LDA predicts that Cd3BeMg2Se6 (No. 156) has a me* of 0.11 m_e.

rev-vdW-DF2 gives Hf2Ti2SnS10 (C2/m) an average volume per atom of 21.1 Å³ per atom.

PBEsol predicts that Pd4Pt3Fe4Mn (No. 47) (sheared by +4.5% between the [100] and [010] axes) (remark: not the ground state) has an electronic density of states near the Fermi level (within about 0.4 eV) of 0.923 states/eV per atom, a degree of spin polarisation around EF of -39.57 %, a maximum site-projected spin moment of 3.578 μ_B, an elastic strain energy of 11.38 meV atom⁻¹ and a τ_shear of 5.772 GPa.

When CuLa2O4 (Cmce) is measured, the volume is 13.58 Å³/atom (diffraction). PBEsol predicts that T′-phase CuLa2O4 has an average volume per atom of 14.0 Å³ per atom.

HSE03 gives Pd6CoCr (No. 123) (remark: not the ground state) an electronic density of states near the Fermi level (within about 0.2 eV) of 0.664 states/eV per atom, a degree of spin polarisation around EF of -44.69 % and a maximum site-projected spin moment of 3.607 μ_B.

PET-OMat-S (machine-learned potential) predicts that CoZrTiSi2 (No. 12) has an enthalpy of formation of -0.84 eV/atom.

LDA gives PuGe3 (No. 221) (remark: not the ground state) an incompressibility of 99 GPa.

PBEsol+SOC gives FeMnNbSc (No. 131) (+3% biaxial strain parallel to (001)) a theoretical band gap of 0.00 eV.

PBEsol predicts that Ni4Pt3Co2Mn3 (No. 10) (sheared by +2.25% between the [100] and [010] axes) has an electronic density of states near the Fermi level (within about 0.4 eV) of 1.262 states/eV per atom, a degree of spin polarisation around EF of 7.40 %, a maximum site-projected spin moment of 3.226 μ_B, an elastic strain energy of 2.124 meV atom⁻¹ and a τ_shear of 2.519 GPa.

PBEsol gives GaNi8 (No. 139) a total magnetic moment per atom of 0.34 μB/atom.

PBEsol predicts that SiSn (I-4) (+1.6% biaxial strain in the (001) plane) has a directional harmonic mean hole mass ⟨1/mh*⟩⁻¹ of 0.085 m_e, an elastic strain energy of 4.258 meV atom⁻¹ and a mean in-plane stress (negative in compression) of 1.579 GPa.

LDA predicts that In2Ag6Au3 (No. 12) has an electronic density of states near the Fermi level (within about 0.4 eV) of 0.283 states/eV per atom.